{"compound": "RbAlW2O8 (rubidium aluminum tungstate)", "space_group": "P2", "method": "r²SCAN", "E_f [eV atom⁻¹]": -2.40}
{"compound": "As2 Cu1 Fe2 Li1", "space_group": "P4/nmm", "method": "r²SCAN", "remark": "the magnetic order is undecided", "highest magnetic moment on any atom [μB]": 2.72, "magnetisation μ_0M [T]": 0.70, "absolute spin polarisation at the Fermi level [%]": 13, "energy by which FM order is favored over the best competing order [meV per magnetic atom]": 4}
{"compound": "SrSeO3", "space_group": "Pnma", "measured": "SrSeO3 (P21/m): volume 15.29 Å³/atom (295 K, diffraction)", "method": "r²SCAN", "volume per atom [Å3/atom]": 15.3}
{"compound": "Al1 Co3 Y2", "space_group": "P6_3/mmc", "method": "r²SCAN", "crystal density [g/cm^3]": 6.30, "formation energy with respect to competing phases [meV/atom]": 37, "cohesive energy [eV atom⁻¹]": 4.56, "electronic density of states at the Fermi level N(E_F) [per eV per atom]": 0.59}
{"compound": "Mn2Be17", "space_group": "R-3m", "system": "transition: Curie", "method": "r²SCAN linear response, mean field", "MFA Curie temperature from linear-response J_ij [K]": 1814}
{"compound": "BePO3F", "space_group": "P21", "method": "an optimally tuned hybrid (PBE-based)", "calculated lowest direct band gap minus fundamental band gap from the optimally tuned hybrid [eV]": 0.14, "tuned amount of Fock exchange in the short range [%]": 38.8, "quadratic spread of the Wannier function used to tune the functional [Å²]": 1.27}
{"compound": "Ac1 Ba3 Ce1 O6", "space_group": "P3m1", "method": "r²SCAN", "volume per atom [Å3/atom]": 19.4}
{"compound": "B2 Cd1 Mg2", "space_group": "R-3m", "method": "r²SCAN", "E_f [eV atom⁻¹]": -0.13}
{"compound": "Ag1 Bi1 C2 Lu6", "space_group": "Fm-3m", "method": "r²SCAN", "E_f [eV atom⁻¹]": -0.58}
{"compound": "Br2 Cl4 Pd3", "space_group": "C2/m", "method": "r²SCAN+rVV10", "calculated band gap E_g [eV]": 0.72}
{"compound": "Au1 K1 Se1", "space_group": "Cmcm", "method": "PBE", "calculated band gap E_g [eV]": 1.82}
{"compound": "Cs2CeCl6", "space_group": "Fm-3m", "measured": "Cs2CeCl6 (phase not stated): formation enthalpy -1974.1 kJ/mol (298 K)", "method": "r²SCAN+U", "E_f [eV atom⁻¹]": -2.35}